Task: estimate the HSE result for SnMnTl2Te4 (space group I-42m).
Answer: volume 33 Å³/atom
In experiments on it, the volume is 31.72 Å³/atom (175 K, diffraction).

Task: estimate the TM result for 2H-WTe2 (space group P6_3/mmc) (under 3 GPa).
Answer: median energy of the optical transitions 3.398 eV